Computed values

Formula; Symmetry; Case; Method; Result; observed
Mo1 S2 Te2 W1; P3m1; -; PBE+D3(BJ); "unit-cell parameter a 3.313 Å; cell length c 25.82 Å"; -
Ta2AsP; Imm2; Si substituting for P, under -1% of biaxial strain in the (001) plane ({001} on the underlying tetragonal axes), 20% Si; PBE; "unit-cell parameter a 3.346 Å; length of lattice vector b 3.386 Å; cell length c 11.74 Å; average nearest-neighbor distance at the 6-coordinate dopant site 2.572 Å; relative change in volume per atom 0.223 %"; -
Pb1 S2 Sn1; Amm2; -; r2SCAN+rVV10; "unit-cell parameter a 4.146 Å; length of lattice vector b 4.101 Å; cell length c 11.64 Å"; -
Al1 S1 Se1 Tl1; R3m; -; PBEsol; "unit-cell parameter a 3.653 Å; cell length c 22.59 Å"; -
wurtzite cadmium selenide; -; -; r2SCAN; "unit-cell parameter a 4.343 Å; cell length c 7.084 Å"; a = 4.298, c = 7.002 Å (wurtzite, 298 K, X-ray diffraction)
In4AsSb3; Amm2; -; PBE; "unit-cell parameter a 4.621 Å; length of lattice vector b 9.251 Å; cell length c 13.02 Å; theoretical density 5.368 g/cm³; average nearest-neighbor distance ⟨dNN⟩ 2.781 Å; mean interatomic distance between antimony and its 4 nearest neighbouring atoms 2.857 Å"; -
As1 In4 P3; R3m; -; r2SCAN; "unit-cell parameter a 4.212 Å; cell length c 41.26 Å"; -
WMoO6; P4/n; -; r2SCAN; "unit-cell parameter a 5.195 Å; cell length c 8.049 Å"; -
Ga3PAsSb; P3m1; -; PBE; "unit-cell parameter a 4.119 Å; cell length c 10.12 Å; theoretical density 4.880 g/cm³; average nearest-neighbor distance ⟨dNN⟩ 2.474 Å; shortest interatomic distance 2.378 Å"; -
LiNbS3; R3c; -; PBE; "unit-cell parameter a 6.323 Å; cell length c 17.00 Å; theoretical density 3.318 g/cm³; average nearest-neighbor distance ⟨dNN⟩ 2.362 Å; shortest interatomic distance 2.316 Å"; -
Ge1 O4 Si1; Cmmm; iron dopant on a silicon site, 1 in 4; PBE; "unit-cell parameter a 6.175 Å; length of lattice vector b 6.213 Å; cell length c 2.837 Å; average nearest-neighbor distance at the 6-coordinate dopant site 1.891 Å; relative change in volume per atom 1.614 %"; -
Al2 As5 Ga3; Cm; germanium dopant on a gallium site (site 1 of 3), 1 in 9; r2SCAN; "unit-cell parameter a 6.992 Å; length of lattice vector b 4.035 Å; cell length c 16.50 Å; average nearest-neighbor distance at the 4-coordinate dopant site 2.508 Å; relative change in volume per atom 1.074 %"; -
Si11 Sn1; P3m1; phosphorus dopant on a silicon site (site 7 of 11), 1 in 44; r2SCAN; "unit-cell parameter a 3.915 Å; cell length c 19.07 Å; average nearest-neighbor distance at the 4-coordinate dopant site 2.364 Å; relative change in volume per atom -0.524 %"; -
Cu2 Ga1 In1 O4; P-3m1; platinum dopant on a copper site, 1 in 8; PBE; "unit-cell parameter a 3.172 Å; cell length c 11.78 Å; average nearest-neighbor distance at the 2-coordinate dopant site 2.008 Å; relative change in volume per atom 0.283 %"; -
ilmenite-type LiAsO3; R-3; N substituting for O, 1 in 24; r2SCAN; "unit-cell parameter a 4.828 Å; cell length c 14.18 Å; average nearest-neighbor distance at the 3-coordinate dopant site 1.953 Å; relative change in volume per atom 0.539 %"; -
In3GaN4; Pm; -; PBE; "unit-cell parameter a 6.982 Å; length of lattice vector b 3.475 Å; cell length c 10.44 Å; theoretical density 6.535 g/cm³; average nearest-neighbor distance ⟨dNN⟩ 2.087 Å; conventional unit cell angle β 109.4 °"; -
3R-tantalum carbosulfide; -; -; PBE+D3(BJ); "unit-cell parameter a 3.258 Å; cell length c 25.15 Å"; a = 3.276, c = 25.62 Å (tetradymite type, high-temperature phase)
nickel oxide; R-3m; chlorine dopant on an oxygen site, 1 in 14; PBEsol; "unit-cell parameter a 2.959 Å; cell length c 7.182 Å; average nearest-neighbor distance at the 6-coordinate dopant site 2.242 Å; relative change in volume per atom 3.828 %"; -
Mo1 S4 V1; P-6m2; iron dopant on a vanadium site, 1 in 4; PBE+D3(BJ); "unit-cell parameter a 3.122 Å; cell length c 11.82 Å; average nearest-neighbor distance at the 6-coordinate dopant site 2.282 Å; relative change in volume per atom -1.324 %"; -
Cd4 S2 Se1 Te1; P3m1; gold dopant on a cadmium site (next to 1 S and 3 Se), 1 in 16; PBEsol; "unit-cell parameter a 4.234 Å; cell length c 14.09 Å; relative change in volume per atom -0.950 %"; -
S3 Se1 Sn2; P3m1; chlorine dopant on a sulfur site (site 2 of 3), under +1% of biaxial strain in the (0001) plane, 1 in 12; PBE+D3(BJ); "unit-cell parameter a 3.746 Å; cell length c 11.70 Å; average nearest-neighbor distance at the 3-coordinate dopant site 2.774 Å; relative change in volume per atom 0.455 %"; -
Al1 Ga2 O6 Sc1; Cm; -; LDA; "unit-cell parameter a 12.21 Å; length of lattice vector b 3.035 Å; cell length c 5.799 Å; theoretical density 4.886 g/cm³; average nearest-neighbor distance ⟨dNN⟩ 1.852 Å; conventional unit cell angle β 103.5 °"; -
rock-salt HfC; Fm-3m; -; LDA; "unit-cell parameter a 4.577 Å; theoretical density 13.20 g/cm³; average nearest-neighbor distance ⟨dNN⟩ 2.288 Å; shortest interatomic distance 2.288 Å"; a = 4.637 Å, density 12.76 g/cm³ (cubic, theoretical density)
Pb4SSeTe2; Pmm2; -; PBE; "unit-cell parameter a 4.453 Å; length of lattice vector b 6.384 Å; cell length c 8.971 Å; theoretical density 7.781 g/cm³; average nearest-neighbor distance ⟨dNN⟩ 3.078 Å; mean interatomic distance between lead and its 6 nearest neighbouring atoms 3.174 Å"; -
InCl; Cmcm; -; PBEsol; "unit-cell parameter a 4.246 Å; length of lattice vector b 11.90 Å; cell length c 4.367 Å"; -
SiSe2; Ibam; -; PBE+D3(BJ); "unit-cell parameter a 5.853 Å; length of lattice vector b 9.438 Å; cell length c 5.842 Å"; a = 6.003 Å (quoted from Pearson's Handbook, on the paper's own axes)
Al3 Cu1; Pm-3m; -; r2SCAN; "unit-cell parameter a 3.887 Å; theoretical density 4.085 g/cm³; average nearest-neighbor distance ⟨dNN⟩ 2.749 Å; shortest interatomic distance 2.749 Å"; -
Ba1 Hf3 O9 Sr2; P4/mmm; phosphorus dopant on an oxygen site (site 2 of 4), 1 in 18; PBEsol; "unit-cell parameter a 4.114 Å; cell length c 12.89 Å; average nearest-neighbor distance at the 2-coordinate dopant site 2.508 Å; relative change in volume per atom 4.324 %"; -
PZT 50/50; Pm; -; PBE; "unit-cell parameter a 4.034 Å; length of lattice vector b 7.987 Å; cell length c 4.450 Å"; -
In1 Sb1 Te3; Cc; -; PBE; "unit-cell parameter a 11.97 Å; length of lattice vector b 8.166 Å; cell length c 8.135 Å; theoretical density 5.344 g/cm³; average nearest-neighbor distance ⟨dNN⟩ 2.839 Å; conventional unit cell angle β 104.5 °"; -
Br1 Na4 P1; R-3m; tellurium dopant on a bromine site, 1 in 4; PBEsol; "unit-cell parameter a 4.853 Å; average nearest-neighbor distance at the 8-coordinate dopant site 3.131 Å; relative change in volume per atom -0.469 %"; -
O6 S1 Zn3; R3; -; PBEsol; "unit-cell parameter a 5.029 Å; cell length c 13.75 Å"; -